Calculated properties

FePt2Ni3 (P4/mmm), -2% biaxial strain in the (001) plane by PET-OMat-S (machine-learned potential) => E(ε) − E(0) 7.299 meV atom⁻¹, average of the two in-plane principal stresses (tension taken as positive) -4.902 GPa
Pt2Si (No. 194), 4 GPa by PET-OMat-S (machine-learned potential) => average volume per atom 14.9 Å³ per atom; vs measured: Pt2Si (I4/mmm) at ambient pressure: volume 15.49 Å³/atom (diffraction)
C, 2D sheet by GGA-PBEsol => unit-cell parameter a 2.458 Å, mean nearest-neighbour distance 1.419 Å, vertical height h between the lowest and highest atoms 0.000 Å, shortest center-to-vertex distance in the C coordination polyhedron 1.419 Å, largest C–ligand distance in the first coordination shell 1.419 Å
Cd2SeTe (No. 160) by HSEsol => calculated direct gap E_g,dir 0.965 eV
L10 ZnPt (No. 123), ε_biax = +0.5% in the (001) plane by GGA-PBE (remark: without LO-TO splitting) => maximum zone-center phonon frequency (no LO-TO splitting) 191 cm⁻¹
YLuTa2O8 (C2), +3% uniaxial strain along [010] by r2SCAN meta-GGA => average volume per atom 12.3 Å³ per atom
AlGa6Sb7 (No. 44), +1% (001) biaxial strain, out-of-plane dimension fixed by DFT-LDA => calculated band gap 0.00 eV
W2SeTe3 (No. 156) by rev-vdW-DF2 => ΔE relative to the Imm2 ordered structure (36% unlike pairs) 4.312 meV atom⁻¹